Computed values

In experiments on NaHg2 (P6/mmm), the volume is 23.58 Å³/atom (diffraction). PET-OMat-S (machine-learned potential) gives NaHg2 in P6/mmm a cell volume per atom of 26.2 A^3/atom.

r²SCAN predicts that ordered Sn0.75Si0.25O2 in No. 10 has a cell volume per atom of 11.0 A^3/atom.

PET-OMAD-S (machine-learned potential) predicts that Ge1 Si1 Sn1 in No. 12 has a cell volume per atom of 25.3 A^3/atom.

Measurements on IrSe2 (Pnma) find a volume of 19.35 Å³/atom (diffraction). PBEsol gives pyrite iridium diselenide a cell volume per atom of 18.1 A^3/atom.

LDA+U predicts that CaZnCu4O6 in Pmm2 has a cell volume per atom of 10.1 A^3/atom.

PBE+D3(BJ) predicts that ordered SiSe1.5S0.5 in No. 1 has a cell volume per atom of 26.4 A^3/atom.

r2SCAN+D4 gives B6P in R-3m a cell volume per atom of 8.6 A^3/atom.

PET-OMat-S (machine-learned potential) predicts that N1 Se1 Ta1 in No. 129 has a cell volume per atom of 14.2 A^3/atom.